DFT-PBEsol gives Mg₅Rh₂ in No. 194 a formation energy of -0.33 eV per atom.
DFT-r2SCAN predicts that Na₂SiO₃ in No. 36 has a volume of 12.7 Å³ per atom. Measurements on it find a volume of 12.58 Å³/atom (diffraction).